{"compound": "ScAlB10N12", "space_group": "Imm2", "method": "PBE+D3(BJ)", "electron band mass [m0]": 0.70}
{"compound": "TaWN₂", "space_group": "No. 25", "system": "neutral W-on-Ta antisite, 32-atom cell", "method": "r²SCAN", "density of states N(E) averaged over approximately EF ± 0.4 eV [states/eV per atom]": 0.390}
{"compound": "alpha-vanadium pentoxide", "space_group": "No. 59", "system": "nanosheet, 1 layer", "method": "LDA", "calculated lowest direct bandgap [eV]": 2.279, "experiment": "bulk V2O5 (Pmmn): smallest direct gap = 2.3 eV (powder, diffuse reflectance)"}
{"compound": "Ga₂AlN₃", "space_group": "No. 146", "system": "substitutional S on the N site (site 3 of 4), 16.7% S", "method": "GGA-PBEsol", "calculated max. energy gap near EF [eV]": 1.796, "calculated energy of the lowest unoccupied state relative to the highest occupied state [eV]": 0.000, "experiment": "Ga2AlN3 (alloy, P63mc): band gap = 4.09 eV (film, photoluminescence peak)"}
{"compound": "Sr₂Bi₂O₄BrCl", "space_group": "No. 38", "method": "GGA-PBEsol", "hole conductivity effective mass (directional harmonic mean) [m0]": 2.681}
{"compound": "carbon", "system": "substitutional P atom in a sheet, 2.08% P", "method": "r²SCAN", "remark": "doubtful", "out-of-plane distance between the outermost atoms [angstrom]": 1.160}
{"compound": "TiCoPd₃Si₁₀", "space_group": "No. 8", "system": "neutral vacant Si site (site 5 of 10), 45-atom cell", "method": "GGA-PBE", "average outward movement of the atoms coordinating the defect site [angstrom]": -0.050, "maximum host-atom displacement [angstrom]": 0.197}
{"compound": "InGaAl₂P₃As", "space_group": "No. 46", "method": "GGA-PBE", "mass per unit volume [g/cm^3]": 3.699, "mean nearest-neighbor separation [angstrom]": 2.427, "a [angstrom]": 8.036, "b-axis lattice constant [angstrom]": 8.024, "lattice constant c [angstrom]": 11.32, "average distance from Ga to its 4 nearest neighbors [angstrom]": 2.430}
{"compound": "Ag", "space_group": "Fm-3m", "system": "(111) surface, 7.2 Å film", "method": "WC", "remark": "doubtful: it includes the strain energy of another functional's geometry", "surface energy γ [J/m2]": 1.03, "experiment": "Ag (Fm-3m): mean surface energy = 1.12 J/m² (at the melting point)"}
{"compound": "α-cadmium indium selenide", "method": "GGA-PBEsol", "volume [Å^3/atom]": 28.1}
{"compound": "TiPtSiGe", "space_group": "No. 31", "system": "(100) surface plane, 7.3 Å film", "method": "GGA-PBE", "density of states N(E) averaged over approximately EF ± 0.2 eV [states/eV per atom]": 0.744}
{"compound": "KNaTaNbO₆", "space_group": "No. 216", "method": "GGA-PBEsol", "remark": "doubtful", "electron band mass [m0]": 0.39}
{"compound": "karelianite (vanadium sesquioxide)", "system": "(0001) surface plane, 4.7 Å film", "method": "optB88-vdW", "remark": "doubtful: it includes the strain energy of another functional's geometry", "surface energy γ [J/m2]": 2.01}
{"compound": "WMo", "space_group": "No. 74", "system": "(010) surface plane, 6.7 Å film", "method": "GGA-PBEsol", "work function [eV]": 4.83}
{"compound": "Co3NiB2", "space_group": "Cmmm", "method": "GGA-PBEsol", "a [angstrom]": 4.168, "b-axis lattice constant [angstrom]": 6.963, "lattice constant c [angstrom]": 6.947}
{"compound": "Li₂NbBiO₆", "space_group": "No. 148", "system": "(112̄0) surface plane, 10.5 Å film", "method": "HSE06@PBE", "calculated lowest direct bandgap [eV]": 2.331}